- BaCa2S3 (P-3m1): PBE+D4 computed E_gap 1.95 eV
- karrooite (MgO5Ti2): PBEsol atomic volume 11.3 A^3/atom [expt.: volume = 11.37 Å³/atom (diffraction)]
- orthorhombic tantalum oxide (Ta2O5) (Cmmm, #65), (1 0 0) facet, film thickness 9.7 Å: r2SCAN CBM depth below vacuum 3.62 eV [expt.: Ta2O5 (phase not stated): electron affinity = 3.3 eV]
- tetragonal ordered In0.5Ga0.5Te (I4/mcm, #140): PET-OMAD-S (machine-learned potential) atomic volume 28.4 A^3/atom
- CuAu-I ordered In0.5Ga0.5As (P-4m2, #115), Sn_In, 25% Sn substitution: PBEsol computed HOMO-LUMO gap 0.000 eV
- orthorhombic hafnium tin oxide (HfSnO4) (Cmmm, #65), (0 1 0) facet, film thickness 10.4 Å: HSE06 computed E_gap 2.87 eV
- tetragonal ordered InAs0.4Sb0.6 (I-4m2, #119), (1 0 0) facet, film thickness 4.6 Å: LDA computed E_gap 0.81 eV [expt.: bulk InAs0.4Sb0.6 (alloy, F-43m): optical gap = 0.1 eV (298 K, approximate composition of gap minimum; may be raised by Moss-Burstein shift, optical absorption)]
- β-N4Sn3: r2SCAN m_e* 0.11 m0
- monoclinic Ru-Ir compound RuIr5 (C2/m, #12), (0 1 0) facet, film thickness 16.2 Å: r2SCAN (remark: doubtful: it includes the strain energy of another functional's geometry) E_surf 3.20 J/m2
- α-Cr, Fe_Cr, 1 in every 32 substituted: SCAN average DOS within approximately ±0.4 eV of the Fermi level 0.685 states/eV per atom, spin polarization near the Fermi level 5.91 %, total magnetic moment per cell 2.822 μ_B, highest spin magnetic moment among all atomic sites 2.412 μ_B
- B1 MgS, (0 0 1) facet, film thickness 13.1 Å: HSE06@PBE computed minimum direct band gap 4.166 eV
- As2Se3 (C2/m), sheet, 2 layers: PET-OMAD-S+D3(BJ) (machine-learned potential) cleavage energy E_cl 0.84 J/m2